Calculated properties

We ran PBEsol on α-quartz silicon dioxide (P3₁21) and found that its vt (polycrystal) is 3.561 km s⁻¹ and its Debye temperature ΘD from the average sound velocity is 507.6 K. As measured, SiO2 (P3121) has a transverse speed of sound of 4.09 km/s (295 K, Voigt-Reuss-Hill average of measured elastic constants) and a Debye temperature of 572 K (α, calorimetric, from low-temperature specific heat).
When HfNb3N4 (Imm2) (+3% biaxial strain in the (100) plane) is calculated with r2SCAN, the calculated bandgap is 0.00 eV.
When FeN (Fm-3m) is calculated with PBE (remark: not the ground state; doubtful), the density ρ is 7.029 g/cm^3, the average nearest-neighbor distance is 2.021 angstrom, the unit cell dimension a is 4.041 angstrom and the average of the 6 shortest interatomic distances from the Fe site is 2.021 angstrom.
We ran r2SCAN+SOC on ZrTiC₂ (R3̄m) and found that its DOS within ~0.2 eV of EF is 0.135 states/eV per atom.